Calculated properties

WMoCa6O12 [R-3, No. 148], +3% axial strain in the [11-20] direction by r²SCAN0 -> computed minimum direct energy gap 5.110 eV
HgCs2Te2 [C2/m, No. 12] by HSE06 -> computed minimum direct energy gap 2.410 eV
palmierite-type V2Sr3O8, +1.5% axial strain in the [1-100] direction by DD-PBE0 -> computed minimum direct energy gap 6.287 eV; vs observed: unstrained V2Sr3O8 (R-3m): band gap 3.45 eV (powder, 295 K, UV-visible diffuse reflectance)
Cd3MgZn2Se5Te [Cm], +1.5% shear strain between [100] and [010] by HSE06 -> computed minimum direct energy gap 1.858 eV, energy relative to the unstrained structure 0.275 meV per atom, σ_shear 0.213 GPa
AlGa5As4Sb2 [P3m1, No. 156] by HSE06 -> computed minimum direct energy gap 0.367 eV
Bi2O2ClBr, 2D slab by HSE06 -> computed minimum direct energy gap 4.107 eV
Mo3Se4Te2 [P3m1, No. 156], at a pressure of 2 GPa by r²SCANh -> computed minimum direct energy gap 1.333 eV
Hg3Cd2S5 [R3m, No. 160], +1.2% axial strain in the [1-100] direction by r2SCAN -> computed minimum direct energy gap 0.282 eV